Computed values

Task: estimate the WC result for Cd3O2Se (P-3m1).
Answer: DOS near E$_{F}$ (about ±0.2 eV) 0.140 states/eV per atom

Q: What does LDA give for PtRuNi2Si4 (Pm)?
A: The V/N is 12.8 A^3/atom.

Task: estimate the PBEsol result for Co1 O6 Zn5 (No. 156) (+1% biaxial strain in the (0001) plane).
Answer: highest spin moment of any atom 2.529 μ_B, elastic strain energy 1.479 meV atom⁻¹ and mean in-plane stress σ$_{∥}$ (positive = tensile) 2.083 GPa

Task: estimate the r²SCAN+rVV10 result for a nanosheet of Nb1 S2 Se2 W1 (+1.5% biaxial strain in its plane).
Answer: DOS near E$_{F}$ (about ±0.2 eV) 0.436 states/eV per atom

Task: estimate the AM05 result for TiNbC2 (R-3m).
Answer: DOS near E$_{F}$ (about ±0.2 eV) 0.321 states/eV per atom and ⟨v$_{F}$⟩ 6.076 10⁵ m/s

Q: What does SevenNet-0 (machine-learned potential) give for Ti2TaVSi4 (Pmm2) (+1.5% biaxial strain in the (001) plane) (remark: doubtful: it relaxed to a cell whose proportions differ from the given one's by over 8%)?
A: The V/N is 15.3 A^3/atom.

Task: estimate the PBEsol result for WC-type niobium nitride.
Answer: V/N 10.7 A^3/atom
When it is measured, the volume is 10.44 Å³/atom (diffraction).

Q: What does r²SCAN+rVV10 give for Ba2 O6 Pb1 Sn1 (No. 123)?
A: The calculated bandgap energy is 0.00 eV.

Task: estimate the PET-OMAD-S+D3(BJ) (machine-learned potential) result for Al1 In1 N2 (No. 8) (+1.2% uniaxial strain along [010]).
Answer: elastic strain energy 1.125 meV atom⁻¹ and σ (uniaxial, tension positive) 2.427 GPa

Q: What does WC give for Al4 Au1 Mn1 (No. 97)?
A: The DOS near E$_{F}$ (about ±0.2 eV) is 0.394 states/eV per atom, the spin polarization near the Fermi level is 9.03 % and the highest spin moment of any atom is 2.180 μ_B.

Q: What does PW91 give for Ge1 O8 Si1 Zr2 (No. 82) (+1.2% uniaxial strain along [110])?
A: The elastic strain energy is 1.259 meV atom⁻¹ and the σ (uniaxial, tension positive) is 3.219 GPa.

Q: What does MACE-MPA-0 (machine-learned potential) give for a nanosheet of tungsten disulfide (WS$_{2}$) (+0.5% uniaxial strain along a shortest lattice vector)?
A: The lowest zone-center optical phonon frequency (negative if imaginary) is 261.2 1/cm.